DFT results

- Ni2AgCu2Al5 [C2/m], +1.2% biaxial strain in the (010) plane: r2SCAN lattice parameter a 12.25 Å, cell parameter along the b axis 4.008 Å, lattice parameter c 6.896 Å, mass density 5.704 g/cm3, average nearest-neighbor distance 2.466 Å, minimum distance from Ni to its nearest neighbors 2.402 Å
- tetragonal ordered Sn0.625Si0.375 [P-4m2]: GFN1-xTB (tight binding) single-crystal elastic constant C44 25.86 GPa, VRH Poisson's ratio 0.356, Vickers hardness (empirical model) 3.076 GPa, polycrystalline P-wave velocity 4.316 km/s, v_t (polycrystal) 2.042 km/s, Debye temperature from elastic wave velocities 223.2 K
- monoclinic MnGeO4 [C2/m]: r2SCAN net spin moment 0.50 μ_B/atom
- orthorhombic Mg2CdS2Te [Cmc21], (001)-plane biaxial strain: +1.5%: r2SCAN elastic strain energy 2.999 meV atom⁻¹, average in-plane normal stress (+ tensile, − compressive) 1.253 GPa
- Sb2S3, sheet: PBEsol+D3 VBM depth below vacuum 5.53 eV
- hexagonal W2MoSe6 [P-6m2], (0001)-plane biaxial strain: -0.75%: rev-vdW-DF2 theoretical E_g (direct) 1.362 eV
- trigonal Lu3C2 [P-3m1], lattice parameters set to Sc3C2 values: HSE06 B_0 113 GPa
- cubic CuIr7 [Fm-3m], (001)-plane biaxial strain: -3%: HSE06 V/N 13.4 A^3/atom
- NaGaO2 [R-3m]: MACE-MPA-0 (machine-learned potential) V/N 12.7 A^3/atom [experiment: NaGaO2 (Pna21): volume 13.12 Å³/atom (diffraction)]
- orthorhombic FeCo3Ni4 [Immm]: r2SCAN density of states N(E) averaged over approximately E_F ± 0.2 eV 0.788 states/eV per atom, spin polarization near E_F -65.60 %, maximum site-projected spin moment 2.943 Bohr magnetons
- rhombohedral H4PbNCl3 [R3]: DD-r²SCANH theoretical band gap E_g 4.64 eV
- Ge2H8N2 [P21/c], at 2 GPa: HSE06+D3 theoretical E_g (direct) 4.245 eV
- monoclinic Ti3Sn2N5 [C2/m]: optPBE-vdW density of states N(E) averaged over approximately E_F ± 0.2 eV 0.483 states/eV per atom
- trigonal Li14Mn2O9 [P-3], (0001)-plane biaxial strain: +2%: PBEsol+DMFT maximum long-time d-shell magnetic moment in the paramagnetic phase 4.767 Bohr magnetons, max. instantaneous d moment 4.790 Bohr magnetons
- trigonal SrZrSeO6 [P312]: PBEsol orientationally averaged effective hole mass (harmonic average) 4.827 m_0
- orthorhombic PuSi [Pnma]: HSE06 theoretical band gap E_g 0.00 eV
- triclinic FeCo2NiPd [P1]: EAM (force field) configurational energy relative to the ordered P-1 structure containing 80% unlike pairs 0.969 meV atom⁻¹
- Cu2CdGeSeS3 [Cm], Cm order with 50% unlike pairs: HSE06 theoretical band gap E_g 1.22 eV
- tetragonal Ca2GaTaO6 [I4/m]: PBEsol static dielectric constant 36.9 [experiment: Ca(Ga0.5Ta0.5)O3 (alloy, perovskite): static permittivity 25 (ceramic, microwave frequency)]
- tetragonal ordered Ge0.5Si0.5O2 [P-421m]: PBEsol theoretical E_g (direct) 2.829 eV
- Sc2TiO [P63/mmc]: BEEF-vdW V/N 16.1 A^3/atom
- orthorhombic SrPdSi2 [Cmcm]: PBEsol ΔH_f -0.67 eV/atom
- hexagonal Fe2AsTe [P63/mmc]: PBEsol ΔH_f 0.08 eV/atom
- hexagonal UIr6Ge6 [P6/mmm]: HSE06 (remark: not the ground state) net spin moment 0.16 μ_B/atom